Computed values

When Ge₄SSeTe₂ (space group Pm) is calculated with rev-vdW-DF2, the volume is 25.2 Å³ per atom. We ran DFT (PBEsol) on Ta₂W₂GeSi₇ (space group Pm) (2 + 2 superlattice) and found that its density of states within about 0.4 eV of the Fermi level is 0.238 states/eV per atom. We ran rev-vdW-DF2 on an ultrathin sheet of cadmium(II) chloride and found that its calculated band gap is 3.79 eV. When PtAu (space group Cmme) (2 + 2 superlattice) is calculated with DFT (PBEsol), the mean distance from Pt to its 10 nearest neighbours is 2.767 Å. We ran DFT (PBEsol) on Ni3SeS (space group R32) (2 + 2 superlattice) and found that its density is 6.977 g/cm³, its mean distance to the nearest neighbour is 2.243 Å, its lattice constant a is 5.785 Å, its lattice constant c is 14.15 Å, its mean distance from S to its 6 nearest neighbours is 2.235 Å and its mean distance from Se to its 6 nearest neighbours is 2.352 Å. We ran r2SCAN+D3(BJ) on TaNbSeSTe₂ (space group P3m1) (1 + 1 superlattice) and found that its formation energy is -0.76 eV per atom. We ran DFT (PBE) on HfZrGeSiO8 (space group I-4) (1 + 1 superlattice) and found that its mean electron effective mass is 1.57 electron masses. When In₂GaP₃ (space group P3m1) is calculated with DFT (PBEsol), the lattice constant a is 4.053 Å, the lattice constant c is 9.958 Å, the density is 4.599 g/cm³, the mean distance to the nearest neighbour is 2.447 Å and the mean distance from In to its 4 nearest neighbours is 2.518 Å. When Sc₂AlGaN₄ (space group P4/mmm) (1 + 1 superlattice) is calculated with vdW-DF-cx (remark: doubtful: the gap is so narrow that the bands may be inverted), the mean electron effective mass is 0.29 electron masses. When Zr₂PdPtSi₄ (space group Pm) (2 + 2 superlattice) is calculated with DFT (PBEsol), the density of states within about 0.4 eV of the Fermi level is 0.327 states/eV per atom. We ran PET-MAD-S 1.6 (machine-learned potential) on Cd₃ZnS₂Te₂ (space group Pm) and found that its formation energy is -0.69 eV per atom. We ran PET-MAD-S 1.6+D3(BJ) (machine-learned potential) on a sheet of MoS2 and found that its formation energy is -0.99 eV per atom. When In₄AlGaN₆ (space group Pm) (1 + 1 superlattice) is calculated with DFT (PBEsol), the volume is 13.9 Å³ per atom. We ran DFT (PBEsol) on ZnInPS (space group R3m) and found that its lattice constant a is 4.009 Å, its lattice constant c is 19.44 Å, its density is 4.478 g/cm³, its mean distance to the nearest neighbour is 2.390 Å and its mean distance from In to its 4 nearest neighbours is 2.491 Å. When CsNaAu2 (space group P4/mmm) is calculated with DFT-LDA, the calculated band gap is 0.00 eV. When an ultrathin sheet of tantalum(IV) sulfide (two layers, parallel, S over S) is calculated with r2SCAN+D3(BJ), the lattice constant a is 3.370 Å, the mean distance to the nearest neighbour is 2.466 Å, the height between the outermost atoms is 9.530 Å and the spacing of the two layers' centres is 6.496 Å. We ran DFT (PBE) on InAlAs2 (space group R3m) and found that its hole mass (harmonic mean over directions) is 0.077 m_e. We ran DFT (PBE) on MgZnCd₂Se₄ (space group Pm) (1 + 1 superlattice) and found that its mean distance from Mg to its 4 nearest neighbours is 2.615 Å and its mean distance from Zn to its 4 nearest neighbours is 2.526 Å. When CsKSn₂I₆ (space group P4/mmm) (1 + 1 superlattice) is calculated with PET-OMat-S+D3(BJ) (machine-learned potential), the formation energy is -1.17 eV per atom. When GeSe2 (P21/c) is measured, the formation enthalpy is -102 kJ/mol (by combustion calorimetry in fluorine). We ran PET-OMat-S (machine-learned potential) on cristobalite-like germanium diselenide (space group I4̄2d) and found that its formation energy is -0.26 eV per atom. We ran PET-MAD-S 1.6+D3(BJ) (machine-learned potential) on a sheet of Sc2SeTe2 (two layers, parallel, Te over Te) and found that its binding energy of the two layers is 0.332 J/m². We ran DFT (PBEsol) on caesium selenide (space group Fm3̄m) and found that its volume is 47.7 Å³ per atom. We ran DFT (PBEsol) on Ga₂Al₂As₃Sb (space group C2) and found that its volume is 24.2 Å³ per atom. When Co₂Pd₂Si₃Ge (space group Pm) is calculated with r2SCAN meta-GGA (remark: doubtful: it includes the strain energy of another functional's geometry), the formation energy is -0.35 eV per atom.